DFT results

CIN (space group P4/nmm, no. 129) by PET-MAD-S 1.6+D3(BJ) (machine-learned potential) => volume 26.8 Å³ per atom
Nb4VRh5 (space group P4/mmm), -1.5% biaxial strain in the (001) plane by PET-OMat-S (machine-learned potential) => volume 15.3 Å³ per atom
CB4Cl6O (space group R3m, no. 160), pressure: 1 GPa by rVV10 => volume 19.5 Å³ per atom; vs measured: CB4Cl6O (R3m) at ambient pressure: volume = 22.69 Å³/atom (292 K, diffraction)
Ti5Cu6W (space group Cmmm, no. 65) by r2SCAN+D3(BJ) => volume 13.8 Å³ per atom
AlTiO3 (space group Pnma, no. 62), (001)-plane biaxial strain: +4.5% by PET-OMat-S (machine-learned potential) => volume 9.9 Å³ per atom
IrMo2O6 (space group P-3m1, no. 164), pressure: 7.5 GPa by r²SCAN (remark: not the ground state) => volume 9.7 Å³ per atom
Ni7Ir (space group Fm-3m, no. 225) by GGA-PBEsol => volume 10.9 Å³ per atom
cubic CaSiO3 perovskite (space group Pm-3m), -2.25% biaxial strain in the (001) plane by GGA-PBEsol => volume 8.8 Å³ per atom; vs measured: unstrained CaSiO3 (P-1): volume = 13.23 Å³/atom (diffraction)
Co3Ir3Mo2 (space group Pm, no. 6), under uniaxial strain of +1.5% in the [100] direction by PET-OMat-S (machine-learned potential) => volume 13.3 Å³ per atom
Sn3Ti3ZrHf2 (space group Amm2, no. 38) by HSE => volume 20.4 Å³ per atom
Mo2Ti2C3 (space group R-3m, no. 166) by HSE => volume 11.3 Å³ per atom
In4La3Ge2 (space group C2/m, no. 12), (001)-plane biaxial strain: +3% by HSE => volume 29.1 Å³ per atom
MoW4Nb3 (space group I4/mmm, no. 139), ordered, space group I4/mmm, 42% unlike pairs by PET-OMat-S (machine-learned potential) => volume 16.8 Å³ per atom
HfZrSi4C6 (space group Cm), +1% biaxial strain in the (001) plane by r²SCAN => volume 12.2 Å³ per atom
Mn4NiC2As (space group P-6m2), -0.8% biaxial strain in the (11-20) plane by MACE-MPA-0 (machine-learned potential) => volume 10.6 Å³ per atom
Te (space group R-3, no. 148), pressure: 0.5 GPa by GGA-PBEsol => volume 32.3 Å³ per atom; vs measured: Te (P3121) at ambient pressure: volume = 33.99 Å³/atom (diffraction)
Al5Fe6Mn (space group Cmmm, no. 65), (001)-plane biaxial strain: -2% by GGA-PBEsol => volume 11.1 Å³ per atom
CoNb (space group Pnma, no. 62) by HSE => volume 13.7 Å³ per atom
VInO4-III, pressure: 5 GPa by BLYP => volume 13.9 Å³ per atom; vs measured: VInO4 (Cmcm) at ambient pressure: volume = 13.53 Å³/atom (diffraction)
AlMo3 (space group Fm-3m, no. 225) by r²SCAN => volume 15.3 Å³ per atom
Pt2Zr3Si4 (space group C2/m, no. 12) by r²SCAN => volume 16.7 Å³ per atom
Co4YNaO8 (space group F-43m, no. 216) by CHGNet 0.3.0 (machine-learned potential) => volume 11.9 Å³ per atom
Sn2BAs (space group Cmcm, no. 63) by GGA-PBEsol => volume 19.8 Å³ per atom
Na5HF4 (space group C2/m, no. 12), (010)-plane biaxial strain: +0.5% by r²SCAN => volume 12.3 Å³ per atom
BaRuN3 (space group Cmcm) by vdW-DF-cx => volume 15.9 Å³ per atom
Nb2SrO6 (space group P-31m, no. 162) by r²SCAN => volume 14.4 Å³ per atom; vs measured: Nb2SrO6 (P21/c): volume = 13.18 Å³/atom (diffraction)
MoZrSi2C4 (space group P3m1, no. 156) by HISS => volume 12.2 Å³ per atom
Cd4PbS3Se2 (space group C2/m, no. 12) by GGA-PBEsol => volume 21.9 Å³ per atom
SrY2S3 (space group Immm) by GGA-PBEsol => volume 22.0 Å³ per atom
Y4Ir7Pb6 (space group Im-3m), -0.5% uniaxial strain along [001] by GGA-PBEsol => volume 20.1 Å³ per atom
Ni3IrTi4 (space group R-3m, no. 166) by PET-OMat-S (machine-learned potential) => volume 13.9 Å³ per atom
Al5Sc4Mg (space group P4/mmm, no. 123), (001)-plane biaxial strain: +1.5% by GGA-PBEsol => volume 18.9 Å³ per atom